First-principles data

formula	symmetry	system	theory	calculated energy gap [eV]	experiment
orthorhombic InGaTeS₂	Cmc2₁	-	HSE06+D3(BJ)	1.90	-
RbNa2SbO4	I-42m	+2% biaxial strain in the (001) plane	HISS	5.28	-
trigonal ordered In₀.₅Al₀.₅P₀.₂₅As₀.₇₅	P3m1	(10-10) plane strained biaxially by +1.2%	DD-RSH-CAM	1.39	-
cubic TaNb₆Au	Pm-3	-	HSE06	0.00	-
GaAl2N3	I-4m2	+2.4% uniaxial strain along [100], other dimensions held	HSE06	4.30	GaAl2N3 (alloy, P63mc): band gap 4.87 eV (film, optical transmittance and reflectance)
cubic BaSrMnWO₆	F-43m	-	PBEsol+U+SOC	1.35	-
tetragonal ordered Sc₀.₅Al₀.₅N	I4₁/amd	+1.5% biaxial (001) strain at constant perpendicular cell length	HSE06	2.14	-
monoclinic In₄NSbPAs	Cm	-	r2SCAN	0.00	-
hexagonal Ca₂SrCl₆	P-62m	lattice fixed to that of Ca₂SrBr₆	HSE06	5.53	-
orthorhombic AlBP₂	Pmn2₁	+2.25% strain along the [100] axis, no transverse cell relaxation	HSE06	1.36	-
orthorhombic LiSb₃O₄I₂	Amm2	-	HSE06	2.10	-
orthorhombic Zr₄CN	Cmmm	-	HSEsol	0.00	-